Calculated properties

monoclinic lead thorium oxide PbThO4 (P21, #4) by HSE06+D3 -> mean atomic volume 14 Å³/atom
tetragonal ordered Hg0.2Cd0.8O (I4/m, #87) by r²SCAN -> mean atomic volume 13 Å³/atom
Ca2ZnSi2O7 (P-421m) by r²SCAN -> mean atomic volume 13 Å³/atom; vs experiment: volume 12.80 Å³/atom (diffraction)
hexagonal thorium germanide ThGe (P63/mmc, #194) by r²SCAN -> mean atomic volume 34 Å³/atom; vs experiment: ThGe (Fm-3m): volume 27.45 Å³/atom (diffraction)
hexagonal lithium hafnium nitride Li2HfN2 (P63/mmc, #194) by PBEsol -> mean atomic volume 10 Å³/atom
rhombohedral Rh-Ir-Cu compound Rh2Ir2Cu (R-3m, #166) by r²SCAN -> mean atomic volume 14 Å³/atom
rhombohedral barium lanthanum palladium telluride Ba2La12PdTe13 (R-3, #148) by r²SCAN+rVV10 -> mean atomic volume 34 Å³/atom
tetragonal SrTb3Sc2Mg2Ge4H3 (P4/nmm, #129) by r²SCAN -> mean atomic volume 19 Å³/atom
spinel NiRh2S4 by r²SCAN -> mean atomic volume 16 Å³/atom
triclinic Mn12Ge11O33(CO3) (P1, #1) by HSE06 -> mean atomic volume 12 Å³/atom
Cs2GaBTe5 (P-1) by r²SCAN+rVV10 -> mean atomic volume 38 Å³/atom
monoclinic C4S6 (P21/c, #14) by r²SCAN+rVV10 -> mean atomic volume 19 Å³/atom; vs experiment: volume 19.03 Å³/atom (293 K, diffraction)
cubic Ta-Al compound Ta7Al (Im-3m, #229) by r²SCAN -> mean atomic volume 18 Å³/atom
rhombohedral calcium iron oxide Ca4Fe14O25 (R32, #155) by r²SCAN+U -> mean atomic volume 12 Å³/atom
rhombohedral CaLaAsTe (R3m, #160) by r²SCAN+rVV10 -> mean atomic volume 31 Å³/atom
orthorhombic AuTaO2F2 (Cmmm, #65) by r²SCAN -> mean atomic volume 16 Å³/atom
Ba2YPd3 (Cmcm) by r²SCAN -> mean atomic volume 28 Å³/atom
tetragonal Ir10Cu2Au18Be10Al5 (I4/m, #87) by r²SCAN -> mean atomic volume 14 Å³/atom
rhombohedral BaZr2TaC2N2 (R-3m, #166) by r²SCAN -> mean atomic volume 14 Å³/atom
α2-Ti3Al by r²SCAN -> mean atomic volume 17 Å³/atom; vs experiment: volume 16.72 Å³/atom (300 K, diffraction)
Y2ScIrO6 (P21/c) by r²SCAN -> mean atomic volume 12 Å³/atom
Ca2Th2AsSe3 (I4/mmm) by r²SCAN+rVV10 -> mean atomic volume 26 Å³/atom
ReAs2 (P63/mmc) by r²SCAN -> mean atomic volume 18 Å³/atom
tetragonal silver chromium chloride Ag6CrCl8 (I4/mmm, #139) by r²SCAN -> mean atomic volume 22 Å³/atom
monoclinic platinum aluminum germanide Pt2AlGe (P21/c, #14) by r²SCAN -> mean atomic volume 16 Å³/atom
triclinic palladium silver telluride Pd11Ag24Te (P1, #1) by r²SCAN -> mean atomic volume 17 Å³/atom
rhombohedral ordered Ga0.5Al0.5F3 (R-3, #148) by r²SCAN -> mean atomic volume 11 Å³/atom
trigonal Ti7Nb2Si2C8 (P-3m1, #164) by r²SCAN -> mean atomic volume 11 Å³/atom
tetragonal Rb-W-Mo-Bi compound RbW18Mo8Bi4 (P4/mmm, #123) by r²SCAN -> mean atomic volume 19 Å³/atom
orthorhombic Nb-W-Ir-Pt compound Nb3WIr2Pt6 (Pmm2, #25) by r²SCAN -> mean atomic volume 15 Å³/atom
monoclinic Y17Ga6CmO36 (Cm, #8) by r²SCAN -> mean atomic volume 13 Å³/atom
trigonal Li6TeS2 (P-31m, #162) by HSE06 -> mean atomic volume 21 Å³/atom